monoclinic Tl3HgNbO5 in Cm, #8 by r²SCAN+rVV10 => mean atomic volume 17.3 A^3/atom
hexagonal Y2(OH)3F3 in P-6, #174 by r²SCAN+rVV10 => mean atomic volume 10.1 A^3/atom
monoclinic Sr2SbTe in C2/m, #12 by r2SCAN => mean atomic volume 36.5 A^3/atom
tetragonal sodium bifluoride in I4/mcm, #140 by r2SCAN => mean atomic volume 9.5 A^3/atom [observed: NaHF2 (R-3m): volume 11.98 Å³/atom (diffraction)]
orthorhombic mercury telluride in Pnma, #62 by r²SCAN+D4 => mean atomic volume 33.5 A^3/atom [observed: HgTe (F-43m): volume 34.01 Å³/atom (diffraction)]
hexagonal Ce2TcSi3 in P6/mmm, #191 by PBE => mean atomic volume 19.9 A^3/atom
monoclinic Mn2TaAs2F3 in C2, #5 by PBE0 => mean atomic volume 18.8 A^3/atom
tetragonal Mn4Rh in I4/m, #87 by PBE => mean atomic volume 12.4 A^3/atom